Computed values

We ran PBEsol on SrSnF6 (space group Fm-3m) and found that its V/N is 20.9 Å³/atom. When Nb5AlSn2 (space group I4/mcm) is calculated with r2SCAN, the density of states within about 0.4 eV of the Fermi energy is 0.596 states/eV per atom. When the (100) La₅GaSe₄ surface (space group No. 87) (4.8-Å-thick slab) is calculated with HSE06, the WF is 2.64 eV. We ran PBEsol+SOC on Sr₈Sn₄PO₁₅ (space group No. 35) and found that its largest local spin magnetic moment μ_spin is 0.301 μ_B and its maximum absolute m_orb over all atomic sites is 0.001 μ_B. We ran r2SCAN+rVV10 on CsLaIn₂I₆ (space group No. 146) (remark: doubtful: it includes the strain energy of another functional's geometry) and found that its formation energy from the elements is -1.45 eV atom⁻¹. We ran HSE06@PBE on the (001) Ba₂HfO₄ surface (space group No. 139) (6.7-Å-thick slab) (remark: doubtful: the cell, or its vacuum, may be too small for this result) and found that its electron affinity χ is 0.93 eV. When a neutral Co vacancy (next to 12 Co) in FeCo3 (space group R-3m) (36-atom cell) is calculated with PBEsol, the density of states within about 0.4 eV of the Fermi energy is 1.257 states/eV per atom, the spin polarization near the Fermi level is -39.57 %, the net spin magnetic moment per cell is 62.96 μ_B and the largest local spin magnetic moment μ_spin is 2.254 μ_B. When Zr₃Si₂Ge (space group No. 15) is calculated with r2SCAN, the V/N is 18.0 Å³/atom. We ran PET-OMat-S+D3(BJ) (machine-learned potential) on the (010) surface of Cd3Se2Te (space group Fdd2) (19.8 Å film) and found that its specific surface energy is 0.40 J/m^2. When Mg₂GeO₄ (space group No. 227) is calculated with vdW-DF-C09, the hole conductivity effective mass (directional harmonic mean) is 0.875 m_0. When RhNbO₄ (space group No. 13) is calculated with r2SCAN, the hole conductivity effective mass (directional harmonic mean) is 1.526 m_0. When substitutional P on the O site in CuO (space group No. 131) (doped with 25% phosphorus) is calculated with WC, the density of states within about 0.4 eV of the Fermi energy is 0.321 states/eV per atom. When a neutral vacancy on the Cd sublattice (site 2 of 3) in ordered CdS₀.₂Te₀.₈ (space group No. 119) (pure-element reservoirs, 30-atom supercell) is calculated with GAM (remark: doubtful: it includes the strain energy of another functional's geometry), the formation enthalpy is 1.93 eV. We ran PBEsol on the (0001) Rh surface (space group No. 166) (19.6-Å-thick slab) and found that its specific surface energy is 2.33 J/m^2. We ran PET-OMat-S (machine-learned potential) on Li₃CeBiAs (space group No. 12) and found that its V/N is 21.3 Å³/atom. We ran rVV10 on a two-dimensional (2D) nanosheet of SnSSe (space group No. 15) (layer count 1) and found that its calculated E_gap is 0.94 eV. Experiment gives SnSSe (alloy, P-3m1) a band gap of 1.59 eV (nanostructure, diffuse reflectance). When a neutral vacancy on the Co sublattice (next to 2 Co and 10 Ir) in Ir₅Co₃ (space group No. 65) (32-atom cell, Ir-rich growth conditions) is calculated with MACE-MPA-0 (machine-learned potential), the formation enthalpy is 2.09 eV. We ran PBEsol on YScPd₂ (space group No. 123) and found that its density of states within about 0.2 eV of the Fermi energy is 0.662 states/eV per atom and its average vF is 5.647 10⁵ m/s. When Ti₂MoC₂N (space group No. 44) is calculated with r2SCAN+SOC, the density of states within about 0.4 eV of the Fermi energy is 0.357 states/eV per atom. We ran PET-OMAD-S (machine-learned potential) on CsLuTe2 (space group R-3m) and found that its G_VRH is 14.18 GPa, its E_VRH is 36.41 GPa, its elastic stiffness constant C11 is 43.40 GPa, its elastic stiffness constant C12 is 15.44 GPa, its elastic stiffness constant C13 is 21.16 GPa and its elastic stiffness constant C33 is 53.88 GPa. When La8Sb2Te4SeS (space group C2/m) is calculated with SOGGA (remark: doubtful: it includes the strain energy of another functional's geometry), the ΔH_mix relative to La₄SbTe₂Se (P2/m) and La₄SbTe₂S (P2/m) is 0.442 meV per atom. When Zn substituting for Fe in Heusler FeCo2Ge (space group Fm-3m) (1 in 8) is calculated with LDA (remark: doubtful: it includes the strain energy of another functional's geometry), the substitution energy is -0.60 eV. We ran r2SCAN on the (100) GdCo₂B₂ surface (space group No. 139) (8.8-Å-thick slab) (remark: doubtful) and found that its WF is 4.30 eV. We ran PBEsol on the (10-11) surface of Co2Ag (space group P-3m1) (4.5 Å film) and found that its WF is 4.89 eV. We ran LDA on FeRuCoNi (space group Fmmm) and found that its density of states within about 0.4 eV of the Fermi energy is 1.401 states/eV per atom, its spin polarization near the Fermi level is -1.95 % and its largest local spin magnetic moment μ_spin is 2.078 μ_B. When Ge substituting for V in CsVCl6 (space group F-43m) (1 in 4) is calculated with HSE06 (remark: doubtful: it includes the strain energy of another functional's geometry), the substitution energy is 3.47 eV. When a neutral C interstitial in Nb₂WCrC₂ (space group No. 99) (calculated in a cell of 24 atoms) is calculated with PBEsol, the density of states within about 0.4 eV of the Fermi energy is 0.511 states/eV per atom. When the (112̄0) RbAlPH surface (space group No. 186) (7.9-Å-thick slab) is calculated with r2SCAN, the specific surface energy is 0.52 J/m^2. When a neutral vacancy on the Fe sublattice in TaFe₂Sn (space group No. 225) (pure-element reservoirs, 32-atom supercell) is calculated with MS1 (remark: not the ground state; doubtful: it includes the strain energy of another functional's geometry), the formation enthalpy is -0.20 eV. When the (001) TiNb₁₀ surface (space group No. 12) (18.5-Å-thick slab) is calculated with HISS, the calculated E_gap is 0.00 eV. We ran MGGAC on the (112̄0) Co₃PdNi surface (space group No. 160) (8.9-Å-thick slab) and found that its total magnetic moment per atom is 1.36 μB/atom. We ran PBEsol on a neutral vacancy on the Pt sublattice (site 3 of 5) in TaFePt₁₄ (space group No. 123) (pure-element reservoirs, 32-atom supercell) and found that its formation enthalpy is 1.94 eV.